Calculated properties

When PdCu$_{2}$Ag (P4/mmm) is calculated with EAM (force field), the atomic volume is 14.1 A^3/atom.
We ran r²SCAN+D3(BJ) on C$_{6}$H$_{18}$Cl$_{4}$P$_{2}$Si (P2$_{1}$/c) (P = 2 GPa) and found that its atomic volume is 9.8 A^3/atom. Experiment gives C6H18Cl4P2Si (P21/c) at ambient pressure a volume of 11.17 Å³/atom (120 K, diffraction).
When In$_{4}$NPAs$_{2}$ (P3m1) is calculated with GFN1-xTB (tight binding), the atomic volume is 24.6 A^3/atom.
When double perovskite Ba$_{2}$ZnWO$_{6}$ is calculated with r2SCAN, the atomic volume is 13.5 A^3/atom. When it is measured, the volume is 13.37 Å³/atom (diffraction).
We ran SevenNet-0 (machine-learned potential) on Zr$_{3}$Ir$_{2}$Cu (P4/mmm) and found that its atomic volume is 18.0 A^3/atom.
When SrRu$_{2}$Ge$_{2}$ (I4/mmm) is calculated with LDA, the atomic volume is 18.3 A^3/atom.
We ran PBEsol on A15 Nb3Ge (Pm-3n) (-0.5% biaxial strain in the (111) plane) and found that its atomic volume is 16.5 A^3/atom. In experiments on unstrained Nb3Ge (Pm-3n), the volume is 17.25 Å³/atom (diffraction).
When SrAg4 (I4/mmm) is calculated with r2SCAN, the atomic volume is 23.3 A^3/atom.